DFT results

LiInBr4 [I-4] | HSE06 | computed band gap: 4.08 eV
Pb3O2Br2 [Pnma] | r2SCAN+rVV10 | computed band gap: 2.61 eV
LiBe₂BS₄ [Pmn2₁, orthorhombic] | GW (G₀W₀@r2SCAN) | computed band gap: 4.90 eV
rock-salt sodium fluoride [Fm-3m, cubic] | HSE06 | computed band gap: 8.64 eV; vs experimental value: band gap 11.6 eV (NaCl structure)
BaMoO4 [P3] | r2SCAN | computed band gap: 4.12 eV; vs experimental value: BaMoO4 (scheelite, I41/a): optical gap 4.5 eV (powder, ball-milled 5 h at 500 rpm, crystallite size 24 nm, UV-Vis absorption)
Rb2Al2Sb2O7 [P-3m1] | HSE06 | computed band gap: 4.64 eV
LiLuTl₂ [I4/mmm, tetragonal] | r2SCAN | computed band gap: 0.00 eV
Cs₃Sb₂I₃Br₆ [P3m1, trigonal] | r2SCAN+rVV10 | computed band gap: 1.82 eV
tungsten diselenide [P-6m2, hexagonal] | HSE06 | computed band gap: 1.91 eV; vs experimental value: WSe2 (P-6m2): optical gap 1.66 eV (film, 1 layer, 300 K, micro-photoluminescence)
SrMg₂Au [Cmcm, orthorhombic] | r2SCAN | computed band gap: 0.00 eV
cesium pyrosulfate [C2, monoclinic] | HSE06 | computed band gap: 6.80 eV
SnOF2 [Imma] | rev-vdW-DF2 | computed band gap: 1.71 eV
NaLaCd2O4 [C2/c] | HSE06 | computed band gap: 3.05 eV
hexagonal InGaO₃ [P6₃/mmc, hexagonal] | HSE06 | computed band gap: 3.31 eV; vs experimental value: InGaO3 (β-Ga2O3 type, C2/m): band gap 3.3 eV (approximate)
ThU₃B₈ [P6/mmm, hexagonal] | PBEsol | computed band gap: 0.00 eV
ZnIn2S4 [P21/m] | G0W0 with spin-orbit coupling | computed band gap: 2.81 eV; vs experimental value: ZnIn2S4 (layered): band gap 2.96 eV (77 K, E perpendicular to c, reflectivity)